Calculated properties

PBEsol gives Al1 Cu1 Ir1 (No. 74) a formation energy per atom of -0.23 eV per atom.

GFN1-xTB (tight binding) predicts that Au1 Cu7 (No. 187) has a G_H of 20.06 GPa, a Hill-averaged Young's modulus of 55.57 GPa, an elastic tensor component C11 of 110.5 GPa, an elastic tensor component C12 of 70.28 GPa, an elastic tensor component C13 of 63.36 GPa and an elastic tensor component C33 of 112.4 GPa.

HSE06 predicts that La1 Mn2 Sn2 (No. 139) has a net magnetic moment μ of 0.00 μ_B/atom.

rVV10 predicts that C4H8CuN2O4 (No. 14) (6 GPa) has a V/N of 7.1 Å³/atom. In the lab, C4H8CuN2O4 (P21/c) at ambient pressure shows a volume of 8.43 Å³/atom (298 K, diffraction).

GW (G0W0@HSE06) predicts that Ca3 Hf1 O7 Sn1 (No. 107) has a calculated energy band gap of 5.31 eV.

WC predicts that C4 Si1 Ta2 V1 (No. 156) has a N(E) within ~0.2 eV of E_F of 0.553 states/eV per atom.

vdW-DF3-opt2 gives C16H10ZnN4O2 (P-1) (at 3 GPa) (remark: doubtful) a conduction-band effective mass of 5.51 m_e.

RS-DDH gives K1 Rb1 Te1 Zn1 (No. 216) a calculated lowest direct band-gap energy E_dir of 2.469 eV.

PBEsol predicts that Cr1 Se1 (No. 194) has a formation energy per atom of -0.24 eV per atom.

PET-MAD-S 1.6 (machine-learned potential) gives Ag1 Hf1 Zr1 (No. 123) a formation energy per atom of -0.10 eV per atom.

r2SCAN+D4 predicts that Yb4P2O (I4/mmm) (remark: doubtful: it includes the strain energy of another functional's geometry) has a formation energy per atom of -2.21 eV per atom.

BEEF-vdW predicts that FePt6In (P4/mmm) has a V/N of 16.1 Å³/atom.

PBEsol gives Ta3WO8 (I4/mmm) a N(E) within ~0.4 eV of E_F of 1.065 states/eV per atom.

HSE06 gives Ca4 N2 Se1 (No. 63) a unit-cell edge length a of 3.730 angstrom, a b of 12.25 angstrom, a c of 12.16 angstrom, a ρ_calc of 3.196 g/cm³, an average distance from each atom to its closest neighbor of 2.489 angstrom and a min. N–1NN distance of 2.379 angstrom.

MACE-MPA-0 (machine-learned potential) predicts that Ce1 Cu2 Si2 (No. 139) (4 GPa) (remark: without LO-TO splitting) has an ω_max(Γ) of 436 cm⁻¹.

PBEsol predicts that Co1 Mn1 Nb1 Pt1 (No. 47) has a V/N of 13.2 Å³/atom.